Simulation summary

formula, symmetry, case, functional, enthalpy of formation [eV atom⁻¹], lab value
Sc3WRe5, "P6_3/mcm, hexagonal", -, r²SCAN, -0.3, -
Ca3Al2Ge3O12 garnet, -, -, r²SCAN, -2.8, -
Co5Rh6Si, "P4/mmm, tetragonal", non-spin-polarized, r²SCAN, 0.1, -
AcPaC2, "R-3m, rhombohedral", -, r²SCAN, -0.2, -
LaB2C, "Pbam, orthorhombic", -, r²SCAN, -0.5, -
ordered Hg0.5Zn0.5Te, "I-42d, tetragonal", -, r2SCAN+rVV10, -0.3, -
C4H4O4N4, "Pna2_1, orthorhombic", -, r2SCAN+rVV10, -0.1, -
W4(N2)(N3H)(N3)22, P1, -, HSE06+D3, 0.7, -
Na2Mg4GaAlTe8, "P1, triclinic", -, r2SCAN+rVV10, -0.9, -
Y3AgO6, "P-1, triclinic", -, r²SCAN, -3.0, -
CdS, "P4_2/mnm, tetragonal", -, r²SCAN, -0.8, "CdS (wurtzite, P63mc): formation enthalpy = -144.3 kJ/mol (298 K)"
LiCa3Fe12Ti16O48, Fmm2, -, r2SCAN+U, -2.7, -
MgSe, Pa-3, -, r²SCAN, -1.4, "MgSe (Fm-3m): formation enthalpy = -293 kJ/mol (powder, tabulated experimental enthalpy)"
Ga4SnSb2Te, "I-42m, tetragonal", -, r2SCAN+rVV10, -0.2, -
ScGaO3, "Pnma, orthorhombic", -, r2SCAN+rVV10, -3.0, -
Ba2CaCu2Si2, "P-3m1, trigonal", -, r2SCAN+rVV10, -0.4, -